First-principles data

Crystal; Space group; Case; Theory; Remark; Result; experimental value
diamond cubic silicon (110) surface; -; 5.8 Å film with H-terminated surfaces; DFT-PBEsol; -; surface energy relative to the bulk and H2 molecules 0.179 J/m²; -
tetragonal germanium dioxide; -; F-for-O substitution (F_O), 1/16 substitution; DFT-r2SCAN; -; "lattice constant a 4.459 Å; lattice constant c 2.917 Å; mean distance from the doped site to its 3 nearest neighbours 2.072 Å; change in volume per atom 3.870 %"; -
pyrite iridium oxide (110) surface; -; film 8.6 angstroms in thickness; DFT-r2SCAN; -; surface energy 2.30 J/m2; -
MnP-type palladium monosilicide (010) surface; Pnma; film 3.4 angstroms in thickness; DFT-PBEsol; -; surface energy 1.55 J/m2; -
ordered Zr0.2Ti0.8N (001) surface; Immm; film 15.2 angstroms in thickness; DFT-PBEsol; -; density of states within about 0.2 eV of the Fermi level 0.457 states/eV per atom; -
A-type lutetium oxide (0001) surface; -; film 5.8 angstroms in thickness; DFT-r2SCAN; -; calculated band gap 4.26 eV; bulk Lu2O3 (Ia-3): band gap 5.5 eV (optical edge)
InGaSSe; R3m; sheet, 3 layers; optB86b-vdW; doubtful; electron affinity 4.26 eV; -
InAl3P2O10; P1; -; SevenNet-l3i5+D3(BJ) (machine-learned potential); -; energy of formation -2.50 eV/atom; -
germanium diselenide; P-3m1; sheet, 2L; rev-vdW-DF2; -; density of states within about 0.2 eV of the Fermi level 0.285 states/eV per atom; -
Mo2TaW3B2P2; Pm; -; DFT (LDA); -; density of states within about 0.4 eV of the Fermi level 0.528 states/eV per atom; -
Al3BSb2As2; Pmm2; Ge-for-B substitution (Ge_B), 1/4 substitution; DFT (LDA); doubtful: it includes the strain energy of another functional's geometry; substitution energy -1.34 eV; -
ordered Ga0.5Al0.5N (11-20) surface; P3m1; film 4.8 angstroms in thickness; HSE06@PBE; -; calculated band gap 2.70 eV; -
CuCo (100) surface; C2/m; film 4.1 angstroms in thickness; DFT-PBE; -; surface energy 1.69 J/m2; -
Al3Sc2YN6; Cm; -; DFT-r2SCAN; -; "mean distance from Sc to its 6 nearest neighbours 2.240 Å; mean distance from Al to its 6 nearest neighbours 2.192 Å"; -
CeOS; P3m1; -; PBE+D3(BJ); -; "lattice constant a 3.874 Å; lattice constant c 13.42 Å; density 5.372 g/cm³; mean distance to the nearest neighbour 2.458 Å; mean spacing of the layers 13.42 Å"; -
AuCoMoTi; P4mm; -; SevenNet-l3i5 (machine-learned potential); -; energy of formation -0.14 eV/atom; -